Simulation summary

* (10$\bar{1}$0) Hf$_{3}$Zr$_{3}$AuSb$_{2}$ surface (P$\bar{6}$2m, #189), film thickness 13.3 Å: HSE06 DOS near E$_{F}$ (about ±0.2 eV) 0.780 states/eV per atom
* (10$\bar{1}$0) wurtzite BP surface, film thickness 13.8 Å: r²SCAN+D4 calculated minimum direct band gap 1.679 eV [experiment: BP (F-43m): smallest direct gap = 4.25 eV (film, photo- and electroreflectance)]
* Nb$_{2}$Se, antimony on the niobium site (13-fold site) in a sheet, 1 out of 16: r2SCAN unit cell dimension a 3.435 Å, separation of the outermost nuclei along the surface normal 7.191 Å, average distance from the dopant site to its 13 nearest neighbors 3.064 Å, ΔA$_{atom}$/A$_{atom}$ 2.525 %
* ZrRu2Sn (Fm-3m), Si substituting for Sn, 1 in 8: r2SCAN DOS near E$_{F}$ (about ±0.4 eV) 0.195 states/eV per atom